## Hf₁₂TlGe₄C₆Bi (P6̄)
r²SCAN results
average volume per atom: 17 Å³ per atom

## CaHg₂Cd₂O₅HCl (P6₃mc)
HSE06+D3 results
average volume per atom: 16 Å³ per atom

## Ga₂Ba₅ (Ibam)
GGA-PBEsol results
average volume per atom: 39 Å³ per atom

## NaGe3P3 (Pnma)
r2SCAN+rVV10 results
average volume per atom: 21 Å³ per atom
experiment: NaGe3P3 (Pmc21): volume 22.51 Å³/atom (93 K, diffraction)

## Ag8AuSc7(SeO4)16 (C2/m)
r²SCAN results
average volume per atom: 15 Å³ per atom

## potassium bismuth sulfide (KBiS₂) (C2/c)
GGA-PBEsol results
average volume per atom: 29 Å³ per atom
experiment: KBiS2 (R-3m): volume 27.18 Å³/atom (293 K, diffraction)

## V3AuC2 (P-3m1), no spin
r²SCAN results
average volume per atom: 11 Å³ per atom

## LaYO3 (C2)
HSE results
average volume per atom: 17 Å³ per atom

## W₂Ta₃Ti₂N₈ (P6₃/mmc)
r²SCAN results
average volume per atom: 11 Å³ per atom

## Bi₃Pd (P3̄m1)
r²SCAN results
average volume per atom: 29 Å³ per atom

## Al₃In₁₁GdNaF₂₄ (Cmmm)
r²SCAN results
average volume per atom: 18 Å³ per atom

## Ti5Ta3Al2B8C2 (P63/mmc)
r²SCAN results
average volume per atom: 11 Å³ per atom

## Cd₂O₂H₂ClF (Pmc2₁)
r2SCAN+rVV10 results
average volume per atom: 14 Å³ per atom

## K2ZnO2 (I4/mmm)
revTPSS results
average volume per atom: 21 Å³ per atom

## In₂Ge₂S₅ (Pna2₁)
r²SCAN results
average volume per atom: 26 Å³ per atom

## Hf₄Sc₂LiNaS₁₂ (Cm)
r²SCAN results
average volume per atom: 23 Å³ per atom

## Ni₂Co₂MoNb₃Si₄ (Pm)
r²SCAN results
average volume per atom: 13 Å³ per atom

## Nb₅S₂ (I4/mmm)
r2SCAN+rVV10 results
average volume per atom: 17 Å³ per atom

## K₃OBr (Pnma), spin-unpolarized
r2SCAN+rVV10 results
average volume per atom: 27 Å³ per atom

## SnGa₃MgP₅ (P1)
r²SCAN results
average volume per atom: 22 Å³ per atom

## WB2 (R-3m)
r²SCAN results
average volume per atom: 9 Å³ per atom
experiment: WB2 (P6/mmm): volume 8.03 Å³/atom (diffraction)

## Cu3MgCdIn3Si4S16 (Pc)
r²SCAN results
average volume per atom: 22 Å³ per atom

## Ti₂LiCO₂ (P6₃/mmc)
r²SCAN results
average volume per atom: 10 Å³ per atom

## TcMo₇Zn₂₃CuN₃₂ (Cm)
HSEsol results
average volume per atom: 12 Å³ per atom